We ran LAK on HfAs₂ (No. 62) (remark: doubtful: it includes the strain energy of another functional's geometry) and found that its formation energy is -0.7 eV per atom. We ran HSE on MnMg₆As₂ (No. 143) (remark: doubtful: it includes the strain energy of another functional's geometry) and found that its formation energy is -0.2 eV per atom. When CdK₂Cs₂AsP (No. 166) (R-3m order with 0% unlike pairs) is calculated with MS1 (remark: doubtful: it includes the strain energy of another functional's geometry), the formation energy is -0.4 eV per atom. We ran MACE-MPA-0 (machine-learned potential) on CaZn3In (I4mm) and found that its formation energy is -0.2 eV per atom. When Cu₃Ni₂ (No. 71) is calculated with LDA (remark: doubtful: it includes the strain energy of another functional's geometry), the formation energy is 0.0 eV per atom. We ran GGA-PBEsol on LiCaGe (No. 194) and found that its formation energy is -0.5 eV per atom. When Sn₃Ge₅Te₈ (No. 8) is calculated with PET-MAD-S 1.6 (machine-learned potential), the formation energy is -0.1 eV per atom. In the lab, GaRh (Pm-3m) shows a formation enthalpy of -146 kJ/mol, or -0.759 eV per atom (give or take 0.024, by direct synthesis calorimetry). We ran HSE on B2 GaRh (remark: doubtful: it includes the strain energy of another functional's geometry) and found that its formation energy is -0.9 eV per atom. We ran AM05 on Ga₆PtSr (No. 123) (remark: doubtful: it includes the strain energy of another functional's geometry) and found that its formation energy is -0.5 eV per atom. We ran PET-OMat-S (machine-learned potential) on Mo₃Zr₄ (No. 12) and found that its formation energy is 0.0 eV per atom. When CdMgSeTe (R3m) is calculated with LDA, the formation energy is -0.7 eV per atom. We ran PET-MAD-S 1.6 (machine-learned potential) on NbRb₂I₆ (No. 225) and found that its formation energy is -1.2 eV per atom. When ScIn2Ga2N5 (Imm2) is calculated with PET-OMAD-S (machine-learned potential), the formation energy is -0.5 eV per atom. When Fe₃Ge (No. 223) is calculated with GGA-PBEsol, the formation energy is -0.1 eV per atom. We ran HSE on ZnCd₂Se₂Te (No. 156) (remark: doubtful: it includes the strain energy of another functional's geometry) and found that its formation energy is -0.7 eV per atom. When PbSnSTe (I-4m2) is calculated with r²SCAN, the formation energy is -0.4 eV per atom. We ran GGA-PBEsol on Ni₃Te₄ (No. 166) and found that its formation energy is -0.1 eV per atom. When TiNbRh2Cu (Ama2) is calculated with GAM, the formation energy is -0.1 eV per atom. When UAsTe (No. 129) is calculated with SevenNet-l3i5 (machine-learned potential), the formation energy is -0.7 eV per atom. We ran r²SCAN+rVV10 on Rh₇W (No. 225) and found that its formation energy is -0.1 eV per atom. We ran OFR2 on Ta₇Hf₂C₆ (No. 1) (remark: doubtful: it includes the strain energy of another functional's geometry) and found that its formation energy is -0.8 eV per atom. When FeRhSr₂Ge₂ (No. 115) is calculated with GAM, the formation energy is -0.1 eV per atom. We ran GGA-PBEsol on AcLi₃As₂ (No. 164) and found that its formation energy is -1.0 eV per atom. When MgGeH6 (R-3) is calculated with GGA-PBEsol, the formation energy is 0.2 eV per atom. We ran PET-MAD-S 1.6 (machine-learned potential) on La4CSeS (Imma) and found that its formation energy is -1.4 eV per atom. When Sn₆AgAu₂ (No. 12) is calculated with r²SCAN, the formation energy is 0.0 eV per atom. When Tl₂TaTi₃C₂ (No. 156) is calculated with GGA-PBEsol, the formation energy is -0.6 eV per atom. When Ir₃MoTi₄ (No. 139) is calculated with r²SCAN, the formation energy is -0.9 eV per atom. When Pt8Cu (I4/mmm) is calculated with MS-B86bl (remark: doubtful: it includes the strain energy of another functional's geometry), the formation energy is 0.0 eV per atom. When KNaSe (P4/nmm) is calculated with GGA-PBEsol, the formation energy is -1.1 eV per atom. When Ni₂PtCo₃Mn₂ (No. 25) is calculated with OFR2 (remark: doubtful: it includes the strain energy of another functional's geometry), the formation energy is -0.1 eV per atom. We ran r²SCAN on Sn₄NiMn (No. 123) (remark: not the ground state) and found that its formation energy is 0.0 eV per atom.